{"compound": "WYN3", "space_group": "C2/c", "system": "at 2.5 GPa", "method": "PBEsol", "calculated minimum vertical band gap [eV]": 2.509}
{"compound": "Pd5Fe", "space_group": "P4/mmm", "method": "PBEsol", "DOS near EF (about ±0.2 eV) [states/eV per atom]": 1.306, "near-EF spin polarization [%]": -17.93, "largest single-site spin moment (m_max) [Bohr magnetons]": 3.070}
{"compound": "Co3AlRu3", "space_group": "R3m", "system": "-1.2% uniaxial strain along [0001]", "method": "PBEsol", "remark": "not the ground state", "unit-cell parameter a [angstrom]": 2.639, "unit cell dimension c [angstrom]": 42.44, "crystallographic density Dx [g/cm3]": 9.870, "mean nearest-neighbour (NN) spacing [angstrom]": 2.501, "minimum first-shell distance around Al [angstrom]": 2.589, "maximum first-shell bond length around aluminum [angstrom]": 2.639}
{"compound": "ScCaNaF6", "space_group": "P3", "method": "MVS", "remark": "doubtful", "directionally averaged hole effective mass (harmonic mean) [m_e]": 5.108}
{"compound": "iron monoboride", "space_group": "Pnma", "system": "spins 90° spiral", "method": "PBEsol", "mean nearest-neighbour (NN) spacing [angstrom]": 1.955}
{"compound": "Cu2SrO2", "space_group": "I41/amd", "expt.": "band gap = 3.3 eV (298 K)", "method": "HSE06", "calculated minimum vertical band gap [eV]": 3.280}
{"compound": "Ge2Se3", "space_group": "Pnma", "method": "r2SCAN+rVV10", "crystallographic density Dx [g/cm3]": 5.368, "mean nearest-neighbour (NN) spacing [angstrom]": 2.540, "unit-cell parameter a [angstrom]": 9.093, "lattice parameter b [angstrom]": 3.673, "unit cell dimension c [angstrom]": 14.16, "average distance from the Se site to its 3 nearest neighbors [angstrom]": 2.563}
{"compound": "Pd2TiZrSi2", "space_group": "R3m", "method": "OFR2", "effective mass of electrons [m_e]": 0.98}
{"compound": "Al2Au2C3", "space_group": "R3m", "system": "at 1.5 GPa", "method": "r2SCAN", "remark": "doubtful: two programs disagree under PBEsol", "unit cell dimension c [angstrom]": 28.03}
{"compound": "CuCaAs", "space_group": "P63/mmc", "method": "r2SCAN", "enthalpy of formation [eV per atom]": -0.95}
{"compound": "Mo2WS2Se4", "space_group": "Cm", "method": "MS-B86bl", "remark": "doubtful: it includes the strain energy of another functional's geometry", "enthalpy of formation [eV per atom]": -0.62}
{"compound": "Al2ZnB6", "space_group": "P6/mmm", "method": "HSE06", "remark": "without LO-TO splitting", "highest phonon wavenumber at q = 0 (without LO–TO splitting) [cm^-1]": 981}
{"compound": "aluminium antimonide", "space_group": "Cmcm", "method": "LDA", "DOS near EF (about ±0.2 eV) [states/eV per atom]": 0.336, "mean carrier speed at the Fermi energy [10⁵ m/s]": 8.428}
{"compound": "Au5Ba2Sb2As", "space_group": "P-4m2", "method": "r2SCAN", "enthalpy of formation [eV per atom]": -0.56}
{"compound": "Al2CoRh", "space_group": "P4/mmm", "system": "P4/mmm order with 33% unlike pairs", "method": "r2SCAN", "DOS near EF (about ±0.4 eV) [states/eV per atom]": 0.257, "near-EF spin polarization [%]": 39.55, "largest single-site spin moment (m_max) [Bohr magnetons]": 0.553}
{"compound": "Ca3SrO12", "space_group": "C2", "method": "LDA", "directionally averaged hole effective mass (harmonic mean) [m_e]": 2.068}
{"compound": "Al3Ru2", "space_group": "I4/mmm", "system": "+0.75% uniaxial strain along [100]", "method": "r2SCAN-L", "volume per atom [Å³ per atom]": 13.6}
{"compound": "Ni2ZrSi2", "space_group": "I4/mmm", "system": "-2% biaxial strain in the (100) plane", "expt.": "unstrained Ni2ZrSi2 (I4/mmm): volume = 13.61 Å³/atom (diffraction)", "method": "r2SCAN", "volume per atom [Å³ per atom]": 13.3}
{"compound": "FeMnRb2C6N6", "space_group": "Fm-3m", "system": "+1% uniaxial strain along [111]", "method": "PET-OMat-S (machine-learned potential)", "volume per atom [Å³ per atom]": 15.6}
{"compound": "BiScS3", "space_group": "R3c", "system": "+2% biaxial strain in the (0001) plane, other dimensions held", "method": "PBEsol", "remark": "doubtful: two programs disagree under PBEsol", "directionally averaged hole effective mass (harmonic mean) [m_e]": 0.987}
{"compound": "C20H28Se4", "space_group": "P-1", "system": "on the lattice of C20H28S4", "method": "rVV10", "remark": "doubtful: the cell isn't fully relaxed", "directionally averaged hole effective mass (harmonic mean) [m_e]": 1.132}
{"compound": "Al3Rh4Sc", "space_group": "R-3m", "system": "on the lattice of ScRh4Ga3", "method": "HISS", "calculated electronic band gap [eV]": 0.00}
{"compound": "InCa2", "space_group": "P-62m", "expt.": "InCa2 (Pnma): volume = 32.53 Å³/atom (diffraction)", "method": "WC", "volume per atom [Å³ per atom]": 31.7}
{"compound": "Al4Ni3CoMn8", "space_group": "P-43m", "method": "SevenNet-0 (machine-learned potential)", "volume per atom [Å³ per atom]": 12.0}